{"compound": "Ga2InO6Y", "space_group": "R3", "method": "DFT-PBE", "electron band mass [m_e]": 0.27}
{"compound": "wurtzite indium(III) arsenide", "space_group": "P6_3mc", "method": "DFT-PBEsol", "lowest optical phonon frequency at Γ (imaginary shown as negative) [cm^-1]": 37.21}
{"compound": "double perovskite Ba2NbO6Sc", "method": "SevenNet-0 (machine-learned potential)", "volume [A^3/atom]": 14.5}
{"compound": "WMoN", "space_group": "Imma", "system": "+4.5% shear strain between [100] and [001]", "method": "PET-OMat-S (machine-learned potential)", "elastic strain energy [meV/atom]": 9.462, "shear stress τ [GPa]": 5.356}
{"compound": "CaCd2O4Zn", "space_group": "Pm", "system": "Pm site ordering, fraction of unlike pairs = 62%", "method": "MACE-MPA-0 (machine-learned potential)", "volume [A^3/atom]": 16.0}
{"compound": "PtSiZr", "space_group": "F-43m", "system": "under biaxial strain of -1% in the (001) plane", "method": "DFT-PBE", "elastic strain energy [meV/atom]": 2.633, "mean in-plane stress σ_∥ (positive = tensile) [GPa]": -2.095}
{"compound": "Al2N3Y", "space_group": "Cmc2_1", "system": "uniaxially strained by +1% along [010]", "method": "DFT-PBEsol", "electron band mass [m_e]": 0.58}
{"compound": "AlAs3Ga3P", "space_group": "R3m", "system": "under biaxial strain of +2% in the (0001) plane", "method": "PBE+D4", "reciprocal of the direction-averaged inverse hole effective mass [m_e]": 0.128}
{"compound": "wurtzite CdTe", "space_group": "P63mc", "system": "started as Cmc21", "expt.": "CdTe (cubic, F-43m): Debye temperature 160 K", "method": "DFT-PBE", "Debye temperature from elastic constants [K]": 155.2}
{"compound": "GeSn", "space_group": "F-43m", "method": "r2SCAN+rVV10", "remark": "doubtful", "density of states within about 0.2 eV of the Fermi energy [states/eV per atom]": 0.013}
{"compound": "ZrPtSi4", "space_group": "Amm2", "system": "at 12 GPa", "method": "DFT-PBEsol", "calculated bandgap energy [eV]": 0.00}
{"compound": "Co2Pd", "space_group": "P-3m1", "method": "DFT (LDA)", "magnetic moment [μ_B/atom]": 1.25}
{"compound": "MgO2Zn", "space_group": "Pmc2_1", "system": "uniaxially strained by -1% along [100]", "method": "PET-OMat-S+D3(BJ) (machine-learned potential)", "volume [A^3/atom]": 12.0}
{"compound": "Au3Ba2LaO7", "space_group": "Pmmm", "method": "LAK", "remark": "doubtful: it includes the strain energy of another functional's geometry", "formation energy per atom [eV atom⁻¹]": -1.74}
{"compound": "FeAl", "space_group": "Pm-3m", "expt.": "Young's modulus 260.4 GPa (ordered body centered cubic)", "method": "MACE-MPA-0 (machine-learned potential)", "shear modulus (VRH average) [GPa]": 90.31, "aggregate Young's modulus Y (VRH) [GPa]": 223.0, "elastic stiffness c11 [GPa]": 201.1, "elastic stiffness c12 [GPa]": 109.3, "elastic stiffness c44 [GPa]": 141.7, "Poisson's ratio from the Hill-averaged bulk and shear moduli": 0.234}
{"compound": "paraelectric hexagonal YMO", "expt.": "YMnO3 (hexagonal, P63cm): saturation moment per atom 0.04 μB (in a saturating field, average per Mn over oxygen-deficient strained film on Al2O3 with coexisting ferromagnetic and antiferromagnetic regions, SQUID magnetometry)", "method": "DFT-PBEsol", "magnetic moment [μ_B/atom]": 0.80}
{"compound": "cubic BaTiO3", "space_group": "Pm-3m", "expt.": "refractive index 2.4 (cubic, single crystal, approximate, above Curie point, interferometry); BaTiO3 (tetragonal perovskite, P4mm): electronic permittivity 5.3 (single crystal, ellipsometry); BaTiO3 (tetragonal, P4mm): size of the birefringence 0.055 (single crystal, at 589 nm, 298 K)", "method": "DFT-PBE", "lowest optical phonon frequency at Γ (imaginary shown as negative) [cm^-1]": -246.6, "average electronic part of the relative permittivity": 6.730, "long-wavelength index of refraction (isotropic average)": 2.594, "optical anisotropy Δn (n_e − n_o)": 0.000}
{"compound": "Ga2KNaO4", "space_group": "P1", "method": "SevenNet-0 (machine-learned potential)", "formation energy per atom [eV atom⁻¹]": -1.75}
{"compound": "ReSSe", "space_group": "P6_3mc", "method": "optB88-vdW", "formation energy per atom [eV atom⁻¹]": -0.28}
{"compound": "scheelite-type hafnium germanate", "system": "under biaxial strain of +3% in the (001) plane", "method": "HSE06@PBE", "calculated smallest valence-to-conduction band gap at the same k-point [eV]": 5.646}
{"compound": "cubic cuprous nitride", "system": "uniaxially strained by -3.6% along [001]", "expt.": "unstrained Cu3N (Pm-3m): volume 13.87 Å³/atom (diffraction)", "method": "PET-MAD-S 1.6 (machine-learned potential)", "volume [A^3/atom]": 13.1}
{"compound": "Al2TaTi", "space_group": "Amm2", "method": "SCAN", "density of states within about 0.4 eV of the Fermi energy [states/eV per atom]": 0.577}
{"compound": "O6Pb2SnTi", "space_group": "Pmm2", "system": "under biaxial strain of -0.5% in the (001) plane", "method": "DFT-PBE", "elastic strain energy [meV/atom]": 0.201, "mean in-plane stress σ_∥ (positive = tensile) [GPa]": -0.515}
{"compound": "SnTi3", "space_group": "Pm-3m", "method": "DFT-r2SCAN", "volume [A^3/atom]": 17.9}
{"compound": "BaCaO6Ti2", "space_group": "Fm-3m", "method": "DFT-PBEsol", "volume [A^3/atom]": 12.0}
{"compound": "BiO3Ru", "space_group": "R3c", "method": "MACE-MPA-0 (machine-learned potential)", "remark": "without LO-TO splitting", "highest Γ-point phonon frequency [cm^-1]": 466}
{"compound": "GST124", "system": "two-dimensional structure", "method": "DFT-r2SCAN", "electron affinity (EA) [eV]": 4.16}
{"compound": "rock salt tantalum monocarbide", "expt.": "volume 11.04 Å³/atom (diffraction)", "method": "AM05", "volume [A^3/atom]": 10.9}
{"compound": "BeS2Zn", "space_group": "P3m1", "method": "PBE+D3(BJ)", "volume [A^3/atom]": 16.7}
{"compound": "IrPdGe", "space_group": "P4/nmm", "method": "PET-OMAD-S (machine-learned potential)", "elastic stiffness c11 [GPa]": 234.8, "elastic stiffness c12 [GPa]": 137.5, "elastic stiffness c13 [GPa]": 165.1, "elastic stiffness c33 [GPa]": 305.0, "elastic stiffness c44 [GPa]": -145.8}
{"compound": "AlSb", "space_group": "F-43m", "expt.": "shear modulus 33 GPa (polycrystal, 298 K), Young's modulus 79.4 GPa (zincblende, isotropic polycrystal average), C11 89.4 GPa (300 K), C12 43.4 GPa (cubic), C44 41 GPa", "method": "DFT-PBE", "shear modulus (VRH average) [GPa]": 28.75, "aggregate Young's modulus Y (VRH) [GPa]": 72.24, "elastic stiffness c11 [GPa]": 76.47, "elastic stiffness c12 [GPa]": 35.93, "elastic stiffness c44 [GPa]": 36.33}
{"compound": "cubic F6FeK2Li", "method": "DFT-r2SCAN", "magnetic moment [μ_B/atom]": 0.00}